Simulation summary

crystal & symmetry & case & experiment & theory & remark & result \\
\hline
In$_{2}$GaAlP$_{4}$ & #156 & - & Al0.25Ga0.25In0.5P (alloy, F-43m): band gap 2.25 eV (disordered alloy, at direct-indirect crossover composition) & HSEsol & - & computed widest gap near the Fermi level 1.380 eV; computed gap between filled and empty levels 1.380 eV \\
W$_{3}$MoSe$_{6}$Te$_{2}$ & #6 & neutral selenium on the tellurium site ($\mathrm{Se_{Te}}$) (next to 3 W), 24-atom cell & - & PBE0 & - & computed widest gap near the Fermi level 1.950 eV; computed gap between filled and empty levels 1.950 eV \\
Al2Ga4P3As3 & Cm & Si substituting for P (next to 1 Al and 3 Ga), 1 in 9 & - & DFT (LDA) & - & computed widest gap near the Fermi level 0.970 eV; computed gap between filled and empty levels 0.000 eV \\
In2GaAl2P5 & Cm & - & - & HSE06@PBE & - & computed widest gap near the Fermi level 1.939 eV; computed gap between filled and empty levels 1.939 eV \\
In$_{4}$Sb$_{2}$AsP & #111 & - & - & PBE0 & - & computed widest gap near the Fermi level 0.968 eV; computed gap between filled and empty levels 0.968 eV \\
Ga$_{4}$Al$_{3}$As$_{7}$ & #8 & neutral aluminum on the arsenic site ($\mathrm{Al_{As}}$) (site 3 of 7), 42-atom cell & - & DFT (LDA) & doubtful: the moment doesn't fit the electron count, so bands are partly filled on this k-mesh & computed widest gap near the Fermi level 0.344 eV; computed gap between filled and empty levels 0.000 eV \\
WSSe & #187 & neutral tungsten on the selenium site ($\mathrm{W_{Se}}$), 24-atom cell & WSSe (P3m1): optical gap 1.9 eV (film, 1 layer, 0 K, photoluminescence) & DFT (LDA) & - & computed widest gap near the Fermi level 0.535 eV; computed gap between filled and empty levels 0.000 eV \\
SnSi4C5 & P3m1 & neutral Sn interstitial, 30-atom cell & - & GFN1-xTB (tight binding) & - & computed widest gap near the Fermi level 0.523 eV; computed gap between filled and empty levels 0.523 eV \\
Rb$_{2}$MnS$_{2}$ & #72 & - & - & PW91 & not the ground state & computed widest gap near the Fermi level 1.246 eV; computed gap between filled and empty levels 1.246 eV \\
Ge$_{3}$Si$_{7}$ & #8 & phosphorus incorporated on the silicon sublattice ($\mathrm{P_{Si}}$) (site 6 of 7), 1 in 21 & Si0.70Ge0.30 (alloy, amorphous): optical gap 1.5 eV (film, hydrogenated (a-Si1-xGex:H)) & DFT (r2SCAN) & doubtful: the k-points may have missed a band edge, or a crossing of bands & computed widest gap near the Fermi level 0.744 eV; computed gap between filled and empty levels 0.000 eV \\
Cs2SiF6 & Fm-3m & neutral Cs vacancy, 36-atom cell & - & DFT (r2SCAN) & - & computed widest gap near the Fermi level 8.241 eV; computed gap between filled and empty levels 0.000 eV \\
willemite-II Si$_{3}$N$_{4}$ & - & gallium incorporated on the silicon sublattice ($\mathrm{Ga_{Si}}$), 1 in 12 & undoped Si3N4 (amorphous): band gap 5.0 eV (approximate value) & AM05 & - & computed widest gap near the Fermi level 3.709 eV; computed gap between filled and empty levels 0.000 eV \\
Ba2HgZnO4 & P4/mmm & neutral O vacancy (5-fold site), under +2% of biaxial strain in the (001) plane (on the ordered crystal's own axes), 32-atom cell & - & DFT-PBEsol & doubtful: the k-points may have missed a band edge, or a crossing of bands & computed widest gap near the Fermi level 0.522 eV \\
Te$_{2}$GeO$_{6}$ & #14 & - & - & hybrid DFT (HSE06) & - & computed widest gap near the Fermi level 5.115 eV; computed gap between filled and empty levels 5.115 eV \\
half-Heusler TiPtGe & F-43m & - & - & HSEsol & - & computed widest gap near the Fermi level 1.647 eV; computed gap between filled and empty levels 1.647 eV \\
W$_{4}$S$_{7}$Te & #156 & neutral vacant tungsten site ($\mathrm{Va_{W}}$) (site 3 of 4), 36-atom cell & - & optB88-vdW & - & computed widest gap near the Fermi level 0.342 eV; computed gap between filled and empty levels 0.342 eV \\
Mg$_{5}$ZnSe$_{6}$ & #65 & bromine incorporated on the selenium sublattice ($\mathrm{Br_{Se}}$) (site 4 of 4), 16.7% Br & - & DFT-PBE & - & computed widest gap near the Fermi level 0.672 eV; computed gap between filled and empty levels 0.000 eV \\
SnSe$_{2}$ & - & gallium incorporated on the tin sublattice ($\mathrm{Ga_{Sn}}$) in a sheet, 1 in 12 & - & rev-vdW-DF2 & - & computed widest gap near the Fermi level 0.625 eV; computed gap between filled and empty levels 0.000 eV \\
LaBiAl$_{2}$O$_{6}$ & #121 & neutral vacant lanthanum site ($\mathrm{Va_{La}}$), 40-atom cell & - & DFT-PBEsol & doubtful: the moment doesn't fit the electron count, so bands are partly filled on this k-mesh & computed widest gap near the Fermi level 2.478 eV; computed gap between filled and empty levels 0.000 eV \\
MgCdSn$_{2}$O$_{6}$ & #146 & - & - & PBE+D3 & - & computed widest gap near the Fermi level 1.699 eV; computed gap between filled and empty levels 1.699 eV \\
LaAlH6 & R-3m & - & - & WC & - & computed widest gap near the Fermi level 2.319 eV; computed gap between filled and empty levels 2.319 eV \\
HfZrO$_{4}$ & #7 & neutral vacant oxygen site ($\mathrm{Va_{O}}$) (site 1 of 4), 24-atom cell & - & DFT (LDA) & - & computed widest gap near the Fermi level 2.942 eV; computed gap between filled and empty levels 0.592 eV \\
Hg$_{2}$Zn$_{3}$S$_{5}$ & #8 & neutral vacant sulfur site ($\mathrm{Va_{S}}$) (site 3 of 5), 30-atom cell & - & PBE0@PBE & - & computed widest gap near the Fermi level 2.095 eV; computed gap between filled and empty levels 2.095 eV \\
zinc blende BP & #216 & beryllium incorporated on the boron sublattice ($\mathrm{Be_{B}}$), 1 in 27 & undoped BP (zincblende, F-43m): band gap 2.1 eV (300 K) & DFT-PBE & doubtful: the moment doesn't fit the electron count, so bands are partly filled on this k-mesh & computed widest gap near the Fermi level 1.139 eV; computed gap between filled and empty levels 0.000 eV \\
SnWO$_{5}$ & #6 & - & - & hybrid DFT (HSE06) & - & computed widest gap near the Fermi level 2.922 eV; computed gap between filled and empty levels 2.922 eV \\
InHF$_{2}$ & #123 & - & - & HSE06@PBE & - & computed widest gap near the Fermi level 2.272 eV; computed gap between filled and empty levels 2.272 eV \\
Al$_{2}$PAs & #156 & indium incorporated on the aluminum sublattice ($\mathrm{In_{Al}}$) (next to 3 As and 1 P), 1 in 18 & - & vdW-DF-C09 & - & computed widest gap near the Fermi level 1.637 eV; computed gap between filled and empty levels 1.637 eV \\
GaAlO$_{3}$ & #146 & - & GaAlO3 (alloy, R-3c): band gap 6.45 eV (film, XPS energy-loss onset) & DFT-PBEsol & - & computed widest gap near the Fermi level 3.891 eV; computed gap between filled and empty levels 3.891 eV \\
Mo4S6TeSe & Cm & neutral Se-on-S antisite (site 4 of 6), 24-atom cell & - & r²SCAN+D3(BJ) & - & computed widest gap near the Fermi level 0.674 eV; computed gap between filled and empty levels 0.674 eV \\
In$_{2}$AlP$_{3}$ & #156 & - & - & hybrid DFT (HSE06) & - & computed widest gap near the Fermi level 2.055 eV; computed gap between filled and empty levels 2.055 eV \\
Na2MoO4 & Fd-3m & W substituting for Mo, 1 in 4 & undoped Na2MoO4 (Fd-3m): optical gap 4.57 eV (absorption edge from [F(R)hv]^2 plot, UV-Vis diffuse reflectance) & HSE03 & - & computed widest gap near the Fermi level 5.679 eV; computed gap between filled and empty levels 5.679 eV \\
Li$_{2}$TaNbO$_{6}$ & #146 & lead incorporated on the lithium sublattice ($\mathrm{Pb_{Li}}$) (site 1 of 2), 1 in 8 & - & DFT-PBE & - & computed widest gap near the Fermi level 2.032 eV; computed gap between filled and empty levels 0.000 eV \\